Simulation summary

| crystal | space group | case | theory | remark | result | observed |
|---|---|---|---|---|---|---|
| KGaSnSe4 | I222 | - | r2SCANh | - | theoretical band gap 2.8 eV | KGaSnSe4 (β, monoclinic): band gap = 1.73 eV (composition K0.996Ga1.038Sn0.963Se4) |
| MoBr$_{3}$ | Pmmn | - | SCAN | in its own antiferromagnetic order | magnetic moment 0.0 μB per atom | - |
| Li$_{2}$Pd$_{3}$B | P4$_{3}$32 | - | PBE0 | - | formation energy -0.5 eV per atom | - |
| delafossite CuInO$_{2}$ | - | - | r2SCANh | the highest of several in any direction | LO phonon at Γ 731 cm⁻¹ | - |
| B20 FeGe | P2$_{1}$3 | - | optB88-vdW | - | lattice constant a 4.668 Å | a = 4.698 Å (B20, single crystal) |
| cubic Laves phase ScIr$_{2}$ | - | geometry: r2SCAN | RPA | - | formation energy -0.7 eV per atom | formation enthalpy = -198.9 kJ/mol (powder, direct synthesis calorimetry) |
| NaNO2 | Imm2 | - | revPBE+D3 | - | bulk modulus 26 GPa | bulk modulus = 21.9 GPa (single crystal, X-ray diffraction in a diamond anvil cell) |
| matlockite-type SrClF | P4/nmm | - | r²SCAN | - | volume 20 Å³ per atom | volume = 19.74 Å³/atom (diffraction) |
| Ba5Nb4O15 | P-3m1 | - | HSE06+D3 | - | volume 14 Å³ per atom | volume = 14.28 Å³/atom (298 K, diffraction) |
| zinc-blende CuCl | F-43m | on the r2SCAN structure | TASK | - | theoretical band gap 1.9 eV | band gap = 3.39 eV (γ) |
| L21 Ni$_{2}$MnIn | - | - | rev-vdW-DF2 | - | lattice constant a 6.013 Å | a = 6.069 Å (L21, 298 K) |
| tetragonal cerium copper silicide (CeCu2Si2) | I4/mmm, #139 | - | DFT-LDA | - | magnetic moment 0.0 μB per atom | - |
| cotunnite (PbCl$_{2}$) | - | - | DFT-LDA | - | volume 24 Å³ per atom | volume = 25.91 Å³/atom (diffraction) |
| Dy-211 (BaDy$_{2}$CuO$_{5}$) | - | - | r2SCANh | - | volume 14 Å³ per atom | volume = 13.81 Å³/atom (diffraction) |
| Cs$_{2}$In$_{2}$(Te$_{4}$O$_{10}$)(TeO$_{3}$)$_{2}$ | P$\bar{1}$ | - | vdW-DF-cx | - | volume 18 Å³ per atom | volume = 17.95 Å³/atom (298 K, diffraction) |
| BaFe$_{2}$Se$_{3}$ | Pnma | - | HSE | - | theoretical least direct gap 2.00 eV | band gap = 0.25 eV (single crystal, 300 K, optical conductivity onset from reflectivity) |